| formula | space group | theory | result | experiment |
|---|---|---|---|---|
| Rb3AuS2 | R-3c | r²SCAN+rVV10 | magnetization M 0.0 μB per atom | - |
| Ag2Se | Pnma | r²SCAN+rVV10 | V/N 20 Å³ per atom | Ag2Se (P212121): volume = 19.80 Å³/atom (diffraction) |